Simulation summary

r2SCAN meta-GGA run on MgSe2 [C2/m] (remark: doubtful: it relaxed to a cell whose proportions differ from the given one's by over 8%) finished: V/N = 24.7 Å³/atom
DFT (PBEsol) run on CaRuRhP2 [I-4m2] finished: average DOS within approximately ±0.2 eV of the Fermi level = 0.392 states/eV per atom, G_Hill = 89.47 GPa, VRH Young's modulus = 220.8 GPa, C11 = 292.3 GPa, C12 = 122.5 GPa, C13 = 74.59 GPa
r2SCAN+D3(BJ)+SOC run on PdPtAgGa [I4/mmm], +2% equibiaxial strain in (001) finished: V/N = 15.2 Å³/atom
revTPSS run on Ti2Se [P4/nmm] finished: V/N = 17.5 Å³/atom; vs lab value: Ti2Se (Pnnm): volume 16.46 Å³/atom (diffraction)
optB88-vdW run on Ca3In2Al [P4/mmm] (remark: doubtful: it includes the strain energy of another functional's geometry) finished: ΔE_f = -0.46 eV per atom
DFT-LDA run on HfZn3 [Pm-3m] finished: lowest optical-branch frequency at the BZ center (negative for an imaginary mode) = 112.3 1/cm
HSE06+D3 run on Al2Te5 [Cmc2_1], +1% equibiaxial strain in (001) (remark: without LO-TO splitting) finished: highest-frequency Γ mode without LO–TO splitting = 391 1/cm
r2SCAN meta-GGA run on ordered MgS0.5Se0.5 [I-42d] finished: lowest optical-branch frequency at the BZ center (negative for an imaginary mode) = 97.46 1/cm, lattice thermal conductivity (κ_xx + κ_yy + κ_zz)/3 at 300 K = 14.41 W/(m·K), in-plane (⊥ c) lattice thermal conductivity at 300 K = 14.48 W/(m·K), lattice contribution to the c-axis thermal conductivity at 300 K = 14.26 W/(m·K), κ_l,avg (300 K, no isotope scattering) = 15.15 W/(m·K)
r2SCAN-L run on V2WSi6 [C222] finished: ΔE_f = -0.29 eV per atom
DFT-LDA run on Ti4Cd3Hg [I4/mmm] finished: calculated energy band gap = 0.00 eV
SevenNet-l3i5 (machine-learned potential) run on Sr2SiF8 [C2/m], under uniaxial strain of +2% in the [001] direction finished: lowest optical-branch frequency at the BZ center (negative for an imaginary mode) = 75.34 1/cm
DFT-LDA run on VNi2 [Cmcm] finished: net magnetization = 0.13 μ_B/atom
PET-OMAD-S (machine-learned potential) run on ordered Si0.875Sn0.125 [I-42m] (remark: without LO-TO splitting) finished: highest-frequency Γ mode without LO–TO splitting = 494 1/cm
HSE06 hybrid DFT run on Ta3Nb4 [I4/mmm], (110) biaxial strain, ε_∥ = +1.5%, ε_⊥ = 0 finished: average DOS within approximately ±0.2 eV of the Fermi level = 1.190 states/eV per atom, ΔE vs. the undeformed cell = 9.791 meV/atom, mean biaxial stress (tension positive) = 5.634 GPa
PET-OMAD-S+D3(BJ) (machine-learned potential) run on AsPO2F6 [P-1], external pressure of 4 GPa finished: V/N = 11.3 Å³/atom
HSE06 hybrid DFT run on NiPtAl2 [P4/mmm] (remark: without LO-TO splitting) finished: highest-frequency Γ mode without LO–TO splitting = 340 1/cm
HSE06 hybrid DFT run on ScZrN2 [P4/mmm], under uniaxial strain of -0.5% in the [110] direction finished: V/N = 11.5 Å³/atom
BEEF-vdW run on LaPdGaN [P4/nmm] finished: V/N = 18.2 Å³/atom
RS-DDH run on MgSc2SiN4 [I-42m] finished: calculated minimum direct energy gap = 4.416 eV
mTASK run on AlTe [Fm-3m] finished: average DOS within approximately ±0.2 eV of the Fermi level = 0.389 states/eV per atom, Fermi velocity averaged over the Fermi surface = 10.89 10⁵ m/s
DFT (PBEsol) run on AlGa2PAs2 [I-4m2] (remark: doubtful) finished: static ε_r = 13.2
PET-OMat-S (machine-learned potential) run on MnFe2ZnN [P4/mmm] finished: bulk modulus K = 97 GPa
rMS-RPBEl run on Ag2CuSbTe4 [I-42m] (remark: doubtful: it includes the strain energy of another functional's geometry) finished: ΔE_f = -0.03 eV per atom
r2SCAN+rVV10 run on GeS2 [P4_2/nmc] finished: calculated energy band gap = 1.53 eV; vs lab value: GeS2 (amorphous): optical gap 3.07 eV (298 K, Tauc gap)
PET-MAD-S 1.6 (machine-learned potential) run on Zn4N2BrI [R-3m] (remark: without LO-TO splitting) finished: highest-frequency Γ mode without LO–TO splitting = 395 1/cm
DFT (PBEsol) run on TiNbCN [P-3m1] (remark: without LO-TO splitting) finished: highest-frequency Γ mode without LO–TO splitting = 695 1/cm
DFT (PBEsol) run on CaInICl2 [Cmc2_1] finished: directionally averaged hole effective mass (harmonic mean) = 2.488 m₀, G_Hill = 8.76 GPa, VRH Young's modulus = 22.07 GPa, highest zone-center phonon frequency of the computed cell = 230.7 1/cm, mixing energy relative to CaInCl3 and CaInI3 in the Cmcm structure = 1.693 meV/atom, ν_VRH = 0.261
PBEsol+SOC run on Mn2Pt3Cu [P4/mmm] finished: net magnetization = 0.00 μ_B/atom
PBEsol+SOC run on CoPt8 [I4/mmm], external pressure of 15 GPa finished: average DOS within approximately ±0.2 eV of the Fermi level = 1.339 states/eV per atom, max. atomic spin moment m_s = 1.968 μ_B, largest orbital moment magnitude on any atom = 0.042 μ_B
r2SCAN meta-GGA run on In4GaAlAs6 [P3m1] finished: lowest optical-branch frequency at the BZ center (negative for an imaginary mode) = 30.83 1/cm, lattice thermal conductivity (κ_xx + κ_yy + κ_zz)/3 at 300 K = 15.37 W/(m·K), in-plane (⊥ c) lattice thermal conductivity at 300 K = 17.56 W/(m·K), κ_l,avg (300 K, no isotope scattering) = 15.42 W/(m·K)
HISS run on TiVC [R-3m] finished: V/N = 11.6 Å³/atom
r2SCAN meta-GGA run on ordered In0.25Ga0.75As [P-4m2] (remark: without LO-TO splitting) finished: highest-frequency Γ mode without LO–TO splitting = 268 1/cm